DFT results

| formula | symmetry | system | theory | result | lab value |
|---|---|---|---|---|---|
| HfZr2Ti2N5 | I4mm | - | DFT (PBEsol) | unit-cell edge length a 3.134 Å; lattice constant c 22.10 Å; crystallographic density D_x 8.060 g/cc; average nearest-neighbor distance 2.172 Å; minimum interatomic distance 2.139 Å | - |
| tetragonal ordered ZrIn0.5Al0.5 | P4/mmm, tetragonal | Zn(Al) center, 1 in 8 | DFT (r2SCAN) | unit-cell edge length a 3.073 Å; lattice constant c 8.692 Å; mean distance between the dopant and its 12 nearest neighbours 2.995 Å; change in cell volume per atom -0.247 % | - |
| Bi3InSb2Te9 | - | sheet | hybrid DFT (HSE06) | unit-cell edge length a 4.312 Å; lattice constant b 11.47 Å; separation of the outermost nuclei along the surface normal 7.460 Å | - |
| Hf3PtSe8 | C2/m | - | r2SCAN+D3(BJ) | unit-cell edge length a 13.98 Å; lattice constant b 3.742 Å; lattice constant c 12.62 Å | - |
| triclinic BiNbO4 | P-1, triclinic | - | DFT (PBEsol) | unit-cell edge length a 5.518 Å; lattice constant b 7.638 Å; lattice constant c 7.850 Å | a = 7.61, b = 5.536, c = 7.919 Å (powder X-ray diffraction, on the paper's own axes) |
| monoclinic InGa3As2Sb2 | C2, monoclinic | Ti(In) center, 1 in 4 | hybrid DFT (HSE06) | unit-cell edge length a 13.33 Å; lattice constant b 6.000 Å; lattice constant c 6.032 Å; mean distance between the dopant and its 4 nearest neighbours 2.649 Å; change in cell volume per atom -0.525 % | - |
| orthorhombic ScCuZrSe4 | Imma, orthorhombic | Cd(Sc) center, 1 in 4 | DFT (r2SCAN) | unit-cell edge length a 7.725 Å; lattice constant b 7.728 Å; lattice constant c 11.00 Å; mean distance between the dopant and its 6 nearest neighbours 2.805 Å; change in cell volume per atom 0.732 % | - |
| monoclinic Cd4SnGeO8 | C2/m, monoclinic | - | hybrid DFT (HSE06) | unit-cell edge length a 11.23 Å; lattice constant b 6.360 Å; lattice constant c 6.267 Å | - |
| monoclinic WGeAs | C2/m, monoclinic | - | DFT (r2SCAN) | unit-cell edge length a 9.226 Å; lattice constant b 3.301 Å; lattice constant c 7.685 Å; crystallographic density D_x 10.87 g/cc; average nearest-neighbor distance 2.556 Å; interaxial angle β in the conventional cell 120.1 deg | - |
| monoclinic MgAl4O7 | C2/c, monoclinic | Ga(Al) center (site 2 of 2), 1 in 16 | DFT (r2SCAN) | unit-cell edge length a 12.34 Å; lattice constant b 8.659 Å; lattice constant c 5.286 Å; mean distance between the dopant and its 4 nearest neighbours 1.840 Å; change in cell volume per atom 0.511 % | - |
| Pd2Si | P31m | Sb substituting for Si (site 2 of 2), 1 in 9 | DFT (r2SCAN) | unit-cell edge length a 6.574 Å; lattice constant c 3.484 Å; mean distance between the dopant and its 9 nearest neighbours 2.726 Å; change in cell volume per atom 2.659 % | - |
| IrO2 | P42/mnm | Te substituting for Ir, 1 in 16 | DFT (r2SCAN) | unit-cell edge length a 4.508 Å; lattice constant c 3.165 Å; mean distance between the dopant and its 6 nearest neighbours 1.977 Å; change in cell volume per atom 1.002 % | - |
| MgCdSTe | Pmc21 | - | hybrid DFT (HSE06) | unit-cell edge length a 4.371 Å; lattice constant b 7.488 Å; lattice constant c 7.062 Å; crystallographic density D_x 4.258 g/cc; average nearest-neighbor distance 2.568 Å; average distance d_avg from Cd to the 4 nearest atoms 2.714 Å | - |
| Hf2TlC MAX phase | - | S(C) center, 25% S | DFT (r2SCAN) | unit-cell edge length a 3.339 Å; lattice constant c 15.11 Å; mean distance between the dopant and its 6 nearest neighbours 2.541 Å; change in cell volume per atom 3.161 % | - |
| Co2FeAl | Fm-3m | - | DFT (PBEsol) | unit-cell edge length a 5.627 Å | a = 5.73 Å (polycrystal, X-ray diffraction) |
| rhombohedral Sc2Se3 | R-3, rhombohedral | - | DFT (r2SCAN) | unit-cell edge length a 6.689 Å; lattice constant c 19.10 Å | - |